DFT results

1. cubic CsCaAlF6 in No. 216: DFT-r2SCAN density 3.64 g cm⁻³, energy relative to competing phases 78 meV/atom, cohesive energy 5.07 eV per atom
2. orthorhombic BaIBr (barium bromoiodide) in No. 62: DFT-HSE06 computed minimum direct energy gap 4.44 eV; vs experimental value: optical gap = 5.35 eV (exciton peak in VUV luminescence excitation spectrum)
3. tetragonal CsTiCl4 in No. 123: r2SCAN linear response linear-response magnon bandwidth W 71 meV, Curie-Weiss temperature from linear response -134 K, linear-response magnon speed 37.2 km s⁻¹, Néel temperature in the mean-field approximation (linear response) 131 K
4. LiCo2SnO6 in C2/m: DFT-PBE volume 11.9 Å^3/atom
5. rhombohedral Ba2Pa2O7 in No. 166: DFT-r2SCAN density 5.44 g cm⁻³, energy relative to competing phases 682 meV/atom, cohesive energy 6.32 eV per atom
6. rhombohedral CuMn3O4 in No. 160: DFT-r2SCAN largest atomic magnetic moment 3.71 μB, magnetic polarization J 0.00 T, magnitude of the spin polarisation of the Fermi-level density of states 0.0 %, energetic preference for ferromagnetism over the lowest-lying alternative ordering -101 meV per magnetic atom
7. orthorhombic YBeZrN3 in No. 63: DFT-HSE06 computed band gap Eg 1.25 eV
8. tetragonal LaNi2Ge2 in No. 139, ISPIN = 1: DFT-r2SCAN density 7.69 g cm⁻³, cohesive energy 4.90 eV per atom, density of states at the Fermi energy 0.796 per eV per atom
9. tetragonal TcP2O7 in No. 122: DFT-r2SCAN ΔEf -2.02 eV per atom
10. VMnSi in P4/nmm: DFT-PBE ΔEf -0.39 eV per atom
11. rhombohedral FeAlO3 in No. 148: r2SCAN+U ΔEf -2.51 eV per atom
12. tetragonal LiBaMg in No. 91: DFT-r2SCAN energy relative to competing phases 21 meV/atom